Computed values

crystal, symmetry, system, method, remark, result, observed
C2HfSi, No. 186, -, GLLB-SC, -, electron effective mass 0.60 m_e, -
HfSeTe, -, sheet, PBEsol, -, mean distance to the nearest neighbour 2.713 Å; height between the outermost atoms 3.619 Å; lattice constant a 3.798 Å; lattice constant b 6.582 Å; mean distance from the Hf site to its 8 nearest neighbours 2.994 Å, -
GeBi2Sb2Se7, P3m1, +4.5% shear strain between [1-100] and [0001], rev-vdW-DF2, -, energy relative to the unstrained cell 5.321 meV/atom; shear stress 1.424 GPa, -
In2GaTe2Se, Immm, at 1 GPa, r2SCAN+D4, -, calculated band gap 0.0 eV, -
L10 FeNi, No. 123, under 3 GPa, PBEsol, without LO-TO splitting, highest zone-center phonon 308 cm-1, -
AsBiO4, No. 65, -, SevenNet-l3i5 (machine-learned potential), -, shear modulus (Hill average) 62.77 GPa; Young's modulus (Hill average) 165.3 GPa, -
wurtzite InN, P63mc, -2.25% biaxial strain in the (11-20) plane, PBEsol, -, lattice constant a 3.499 Å; lattice constant c 5.588 Å; density 7.066 g/cm³; mean distance to the nearest neighbour 2.141 Å; shortest distance from In to its first shell of neighbours 2.141 Å; longest distance from In to its first shell of neighbours 2.148 Å, "unstrained InN (P63mc): density 6.88 g/cm³; unstrained InN (wurtzite, P63mc): a = 3.545, c = 5.703 Å (298 K)"
Al3W, No. 139, -, r2SCAN, -, density of states within about 0.2 eV of the Fermi level 0.601 states/eV per atom; mean Fermi velocity 4.215 10⁵ m/s, -
MoW3, No. 223, -, PBEsol, -, calculated band gap 0.0 eV, -
rock-salt HfC, Fm-3m, -, PET-OMat-S (machine-learned potential), -, longitudinal speed of sound in a polycrystal 6.016 km/s; transverse speed of sound in a polycrystal 3.651 km/s; elastic Debye temperature 517.3 K, "Debye temperature 549 K (calorimetric, per gram-atom basis, average or preferred value, low-temperature heat capacity)"
AlN2Sc, No. 166, -, MACE-MPA-0 (machine-learned potential), -, bulk modulus 215 GPa, -
SSeSn, No. 186, -, GW (G0W0@PBE), -, calculated band gap 1.2 eV, "SSeSn (alloy, P-3m1): band gap 1.59 eV (nanostructure, diffuse reflectance)"